We ran r2SCAN+U+rVV10 on normal spinel cobalt gallate and found that its largest local moment is 2.51 Bohr magnetons, its saturation magnetisation μ_0M_s is 0.00 T and its FM stabilisation energy against the most favourable competing order is -10 meV per magnetic atom.

We ran r²SCAN on Sr6Si2O [P21/c] and found that its largest local moment is 0.03 Bohr magnetons and its saturation magnetisation μ_0M_s is 0.00 T.

We ran r²SCAN on Co<sub>5</sub>HfSc<sub>4</sub> [P4/mmm, #123] and found that its largest local moment is 1.16 Bohr magnetons, its saturation magnetisation μ_0M_s is 0.13 T, its spin polarization ratio at the Fermi energy (absolute value) is 33 % and its FM stabilisation energy against the most favourable competing order is 9 meV per magnetic atom.

We ran r2SCAN+U on Mn<sub>5</sub>Mg<sub>4</sub>Te<sub>3</sub>O<sub>18</sub> [C2/c, #15] and found that its largest local moment is 4.12 Bohr magnetons, its saturation magnetisation μ_0M_s is 0.00 T and its FM stabilisation energy against the most favourable competing order is -15 meV per magnetic atom.

We ran r2SCAN+rVV10 on Y2Cu2Zn [Immm] (remark: the magnetic order is undecided) and found that its largest local moment is 0.07 Bohr magnetons, its saturation magnetisation μ_0M_s is 0.05 T, its spin polarization ratio at the Fermi energy (absolute value) is 28 % and its FM stabilisation energy against the most favourable competing order is 2 meV per magnetic atom.

When Sr<sub>3</sub>AgMg<sub>8</sub>P<sub>8</sub>O<sub>32</sub> [P-1, #2] is calculated with PBE0 (remark: the magnetic order is undecided), the largest local moment is 0.61 Bohr magnetons and the saturation magnetisation μ_0M_s is 0.02 T.

We ran r²SCAN on FeB2O4 [P21/c] and found that its largest local moment is 3.37 Bohr magnetons, its saturation magnetisation μ_0M_s is 0.00 T and its FM stabilisation energy against the most favourable competing order is -5 meV per magnetic atom.

We ran r2SCAN+U+rVV10 on V<sub>2</sub>In<sub>2</sub>O<sub>7</sub> [C2/m, #12] (remark: the magnetic order is undecided) and found that its largest local moment is 0.85 Bohr magnetons, its saturation magnetisation μ_0M_s is 0.16 T and its FM stabilisation energy against the most favourable competing order is 0.0 meV per magnetic atom.

We ran r²SCAN on Al<sub>3</sub>NiZr<sub>2</sub> [R-3m, #166] and found that its largest local moment is 0.44 Bohr magnetons, its saturation magnetisation μ_0M_s is 0.00 T, its spin polarization ratio at the Fermi energy (absolute value) is 0.00 % and its FM stabilisation energy against the most favourable competing order is -21 meV per magnetic atom.

When FeV<sub>2</sub>Si [Ama2, #40] is calculated with r²SCAN, the largest local moment is 1.73 Bohr magnetons, the saturation magnetisation μ_0M_s is 0.00 T, the spin polarization ratio at the Fermi energy (absolute value) is 0.00 % and the FM stabilisation energy against the most favourable competing order is -20 meV per magnetic atom.

We ran r²SCAN on Ga<sub>3</sub>Fe<sub>3</sub>Mn<sub>2</sub> [Pmmm, #47] and found that its largest local moment is 3.29 Bohr magnetons, its saturation magnetisation μ_0M_s is 0.00 T, its spin polarization ratio at the Fermi energy (absolute value) is 0.00 % and its FM stabilisation energy against the most favourable competing order is -19 meV per magnetic atom.

We ran r²SCAN on CrK<sub>2</sub>O<sub>3</sub> [Cmc2<sub>1</sub>, #36] (remark: the magnetic order is undecided) and found that its largest local moment is 1.49 Bohr magnetons, its saturation magnetisation μ_0M_s is 0.21 T and its FM stabilisation energy against the most favourable competing order is 0.0 meV per magnetic atom.

We ran r²SCAN on ReLa<sub>7</sub>Rb<sub>24</sub>Sb<sub>16</sub>O<sub>48</sub> [Cm, #8] (remark: the magnetic order is undecided) and found that its largest local moment is 1.20 Bohr magnetons and its saturation magnetisation μ_0M_s is 0.02 T.

When orthorhombic VCaO<sub>3</sub> is calculated with r²SCAN, the largest local moment is 0.82 Bohr magnetons, the saturation magnetisation μ_0M_s is 0.22 T, the spin polarization ratio at the Fermi energy (absolute value) is 100 % and the FM stabilisation energy against the most favourable competing order is 5 meV per magnetic atom.

When Bi7Ge8NbTe20 [Cm] is calculated with r2SCAN+rVV10 (remark: the magnetic order is undecided), the largest local moment is 1.36 Bohr magnetons, the saturation magnetisation μ_0M_s is 0.02 T and the FM stabilisation energy against the most favourable competing order is 1 meV per magnetic atom.

We ran r²SCAN on Au<sub>5</sub>Co<sub>4</sub> [I4/mmm, #139] (remark: the magnetic order is undecided) and found that its largest local moment is 2.08 Bohr magnetons, its saturation magnetisation μ_0M_s is 0.00 T, its spin polarization ratio at the Fermi energy (absolute value) is 0.00 % and its FM stabilisation energy against the most favourable competing order is -1 meV per magnetic atom.

When AlRuO4 [P21/c] is calculated with HSE06, the largest local moment is 1.53 Bohr magnetons, the saturation magnetisation μ_0M_s is 0.00 T and the FM stabilisation energy against the most favourable competing order is -116 meV per magnetic atom.

When Ga<sub>3</sub>CoLu<sub>2</sub> [P-3m1, #164] is calculated with r²SCAN, the largest local moment is 1.63 Bohr magnetons and the spin polarization ratio at the Fermi energy (absolute value) is 0.00 %.

When Gd<sub>3</sub>Sb<sub>5</sub>O<sub>12</sub> [I-43m, #217] is calculated with r²SCAN (remark: the magnetic order is undecided), the largest local moment is 6.86 Bohr magnetons, the saturation magnetisation μ_0M_s is 0.25 T and the FM stabilisation energy against the most favourable competing order is -1 meV per magnetic atom.

When gadolinium tritelluride (GdTe<sub>3</sub>) [Cmcm, #63] is calculated with r2SCAN+rVV10, the largest local moment is 7.07 Bohr magnetons, the saturation magnetisation μ_0M_s is 0.00 T, the spin polarization ratio at the Fermi energy (absolute value) is 0.00 % and the FM stabilisation energy against the most favourable competing order is -4 meV per magnetic atom.

We ran PBE0 on NiMg<sub>4</sub>Ca<sub>7</sub>O<sub>12</sub> [P3m1, #156] (remark: the magnetic order is undecided) and found that its largest local moment is 1.73 Bohr magnetons, its saturation magnetisation μ_0M_s is 0.08 T and its FM stabilisation energy against the most favourable competing order is 0.0 meV per magnetic atom.

When SnTi<sub>3</sub> [Cmcm, #63] is calculated with r²SCAN, the largest local moment is 0.91 Bohr magnetons, the saturation magnetisation μ_0M_s is 0.00 T, the spin polarization ratio at the Fermi energy (absolute value) is 0.00 % and the FM stabilisation energy against the most favourable competing order is -33 meV per magnetic atom.

We ran r²SCAN on BiHgTi<sub>6</sub> [Pm-3, #200] and found that its largest local moment is 0.52 Bohr magnetons, its saturation magnetisation μ_0M_s is 0.00 T, its spin polarization ratio at the Fermi energy (absolute value) is 0.00 % and its FM stabilisation energy against the most favourable competing order is -11 meV per magnetic atom.

We ran r²SCAN on ScFePd6 [P4/mmm] and found that its largest local moment is 3.59 Bohr magnetons, its saturation magnetisation μ_0M_s is 0.43 T, its spin polarization ratio at the Fermi energy (absolute value) is 17 % and its FM stabilisation energy against the most favourable competing order is 43 meV per magnetic atom.

When Sn<sub>2</sub>MnO<sub>6</sub> [Pbcn, #60] is calculated with r2SCAN+U+rVV10, the largest local moment is 2.58 Bohr magnetons, the saturation magnetisation μ_0M_s is 0.00 T and the FM stabilisation energy against the most favourable competing order is -2 meV per magnetic atom.

When V<sub>16</sub>PtBi<sub>15</sub>O<sub>64</sub> [I-4m2, #119] is calculated with r²SCAN (remark: the magnetic order is undecided), the largest local moment is 0.54 Bohr magnetons and the saturation magnetisation μ_0M_s is 0.01 T.

When Ru<sub>16</sub>GaCa<sub>7</sub>O<sub>48</sub> [P-31m, #162] is calculated with r²SCAN (remark: the magnetic order is undecided), the largest local moment is 1.40 Bohr magnetons, the saturation magnetisation μ_0M_s is 0.00 T, the spin polarization ratio at the Fermi energy (absolute value) is 0.00 % and the FM stabilisation energy against the most favourable competing order is -119 meV per magnetic atom.

We ran r²SCAN on NiAsO3 [P1] and found that its largest local moment is 1.65 Bohr magnetons, its saturation magnetisation μ_0M_s is 0.00 T and its FM stabilisation energy against the most favourable competing order is -15 meV per magnetic atom.

When Ga<sub>5</sub>Rh<sub>6</sub>Cr [Cmmm, #65] is calculated with r²SCAN (remark: the magnetic order is undecided), the largest local moment is 3.16 Bohr magnetons, the saturation magnetisation μ_0M_s is 0.27 T, the spin polarization ratio at the Fermi energy (absolute value) is 52 % and the FM stabilisation energy against the most favourable competing order is -6 meV per magnetic atom.

We ran r²SCAN on CaTiAsTe [R3m] (remark: the magnetic order is undecided) and found that its largest local moment is 0.80 Bohr magnetons, its saturation magnetisation μ_0M_s is 0.00 T, its spin polarization ratio at the Fermi energy (absolute value) is 0.00 % and its FM stabilisation energy against the most favourable competing order is -3 meV per magnetic atom.

When Mn<sub>2</sub>SmO<sub>5</sub> mullite is calculated with r2SCAN+U (remark: 4f moments left out), the largest local moment is 3.28 Bohr magnetons, the saturation magnetisation μ_0M_s is 0.00 T and the FM stabilisation energy against the most favourable competing order is -5 meV per magnetic atom.

When Gd<sub>2</sub>SrO<sub>4</sub> [Pnma, #62] is calculated with HSE06, the largest local moment is 6.86 Bohr magnetons, the saturation magnetisation μ_0M_s is 0.00 T and the FM stabilisation energy against the most favourable competing order is -2 meV per magnetic atom. Experimentally, Gd2SrO4 (Pnma) has an ordered moment of 6.8 μB (for Gd, 1.6 K, powder neutron diffraction).